First-principles data

With MACE-MPA-0 (machine-learned potential), we obtain for W2MoGe2Si4 (space group #8) (uniaxial strain ε = -4.5% along [010]) a volume per atom of 14 A^3/atom.

With PBEsol, we obtain for TaVN2 (space group #174) a volume per atom of 10 A^3/atom.

With PBE, we obtain for ScBi3O6 (space group #164) a volume per atom of 17 A^3/atom.

Calculations on ZrSiC2 (space group #186) with PBEsol yield a volume per atom of 13 A^3/atom.

Calculations on FeSi-type RuSi (space group P213) (-1.5% uniaxial strain along [111]) with PET-OMat-S (machine-learned potential) yield a volume per atom of 13 A^3/atom.

With PBEsol, we obtain for ScAu2 (space group I4/mmm) a volume per atom of 18 A^3/atom.

Calculations on TiNi (space group #129) (external pressure of 7.5 GPa) with PBEsol yield a volume per atom of 13 A^3/atom. Measurements on TiNi (P21/m) at ambient pressure find a volume of 13.70 Å³/atom (diffraction).

With MACE-MPA-0 (machine-learned potential), we obtain for SnSiO4 (space group #3) a volume per atom of 16 A^3/atom.

With PBE+D3(BJ), we obtain for W3MoS7Se (space group P3m1) (-1% uniaxial strain along [1-100]) a volume per atom of 18 A^3/atom.

Calculations on Ru2SnSeS2 (space group #7) ((010)-plane biaxial strain: -1%) with PBE yield a volume per atom of 18 A^3/atom.

Calculations on InGa2AlO6 (space group #146) (R3 ordering, 50% unlike pairs) with MACE-MPA-0 (machine-learned potential) yield a volume per atom of 10 A^3/atom.

Calculations on Mg3Al2O6 (space group #160) with PET-MAD-S 1.6 (machine-learned potential) yield a volume per atom of 10 A^3/atom.

Calculations on SnGe2N4 (space group #74) ((001)-plane biaxial strain: +1%) with PET-OMAD-S (machine-learned potential) yield a volume per atom of 11 A^3/atom.

Calculations on beta-WSi2 with PBE yield a volume per atom of 14 A^3/atom. In the lab, WSi2 (I4/mmm) shows a volume of 13.48 Å³/atom (diffraction).

With PET-OMAD-S (machine-learned potential), we obtain for L12 Ni3Ge (external pressure of 2 GPa) a volume per atom of 11 A^3/atom.

Calculations on GeO2 (space group #9) with PET-MAD-S 1.6 (machine-learned potential) yield a volume per atom of 16 A^3/atom. In the lab, GeO2 (P42/mnm) shows a volume of 9.22 Å³/atom (diffraction).

With PBE, we obtain for Sc2CO (space group #187) a volume per atom of 14 A^3/atom.

With MACE-MPA-0 (machine-learned potential), we obtain for Li2MnCoP2 (space group #115) a volume per atom of 13 A^3/atom.

Calculations on In3GaN4 (space group P3m1) (+0.5% biaxial strain in the (0001) plane) with PBEsol yield a volume per atom of 15 A^3/atom.

With PBEsol, we obtain for CaMg2Sb2 (space group P-3m1) (+1.2% uniaxial strain along [1-100]) a volume per atom of 28 A^3/atom. Experiment gives unstrained CaMg2Sb2 (P-3m1) a volume of 28.51 Å³/atom (diffraction).

With PBEsol, we obtain for Sc2InAl2N5 (space group C2/m) (+0.5% biaxial strain in the (010) plane) a volume per atom of 10 A^3/atom.

With GFN1-xTB (tight binding), we obtain for In4AlP5 (space group #160) a volume per atom of 25 A^3/atom.

With PBE, we obtain for Ga2AlAs3 (space group #156) ((0001)-plane biaxial strain: +2.4%) a volume per atom of 25 A^3/atom.

Calculations on HfFe6Ge6 (space group #191) with PBE yield a volume per atom of 14 A^3/atom. When HfFe6Ge6 (P6/mmm) is measured, the volume is 13.48 Å³/atom (diffraction).

Calculations on LiBiTi2O6 (space group #146) ((0001)-plane biaxial strain: +3%) with PBEsol yield a volume per atom of 12 A^3/atom.

With r2SCAN, we obtain for KLaHf2O6 (space group Amm2) a volume per atom of 14 A^3/atom.

With r2SCAN+D3(BJ)-ATM, we obtain for BN (space group #216) a volume per atom of 6 A^3/atom. Experiment gives it a volume of 5.91 Å³/atom (diffraction).

With PBE, we obtain for LaSc2BiO6 (space group #155) a volume per atom of 13 A^3/atom.

Calculations on L12 AuCu3 (space group Pm-3m) with r2SCAN+SOC yield a volume per atom of 13 A^3/atom. As measured, it has a volume of 13.08 Å³/atom (diffraction).

Calculations on Mn3PtCo2Sb3 (space group #156) with PET-OMat-S (machine-learned potential) yield a volume per atom of 18 A^3/atom.

With PBEsol, we obtain for Cd3SeTe2 (space group #12) a volume per atom of 25 A^3/atom.

Calculations on Mg2ZrO4 (space group #227) with MACE-MPA-0 (machine-learned potential) yield a volume per atom of 12 A^3/atom.